NaAc2RuSe6 (Fm-3m)
functional: PET-OMat-S (machine-learned potential)
remark: not the ground state
ΔE_f: -0.92 eV per atom

Ge2Mg2S3Te (Cm)
functional: GAM
remark: doubtful: it includes the strain energy of another functional's geometry
ΔE_f: -0.33 eV per atom

AgAsIn2S2 (I-4m2)
functional: DFT (LDA)
ΔE_f: -0.38 eV per atom

CCr2 (Pnnm)
functional: RPA@r2SCAN
ΔE_f: -0.13 eV per atom

BiS2 (C2/m)
functional: DFT (LDA)
remark: doubtful: it includes the strain energy of another functional's geometry
ΔE_f: -0.40 eV per atom

MgO3Sn (P4mm)
functional: r2SCAN+D3(BJ)
ΔE_f: -1.99 eV per atom

CuIn4 (Im-3m)
functional: DFT-PBEsol
ΔE_f: 0.08 eV per atom

Ag3Sn (Imm2)
functional: MACE-MPA-0 (machine-learned potential)
ΔE_f: 0.01 eV per atom
measured: Ag3Sn (Pmmn): formation enthalpy = -18.76 kJ/mol (298.15 K, solid-state EMF at 327-427 K)

CoRh2Se6 (C2/m)
functional: DFT (r2SCAN)
remark: doubtful: it includes the strain energy of another functional's geometry
ΔE_f: -0.43 eV per atom

CaFO (C2/m)
functional: AM05
ΔE_f: -3.16 eV per atom

PtS6SnZr (P3m1)
functional: DFT (LDA)
remark: doubtful: it includes the strain energy of another functional's geometry
ΔE_f: -0.90 eV per atom

GaPu (R-3m)
functional: DFT (LDA)
remark: not the ground state; doubtful: it relaxed to a cell whose proportions differ from the given one's by over 8%
ΔE_f: -0.37 eV per atom

CoPt3 (Cmmm)
functional: DFT (r2SCAN)
ΔE_f: -0.12 eV per atom

MoNi3 (P63/mmc)
functional: DFT (r2SCAN)
ΔE_f: 0.01 eV per atom

Al7As5Sb2 (R3m)
functional: DFT-PBEsol
ΔE_f: -0.31 eV per atom

Pd5TlSb (P4/mmm)
functional: DFT-PBEsol
ΔE_f: -0.35 eV per atom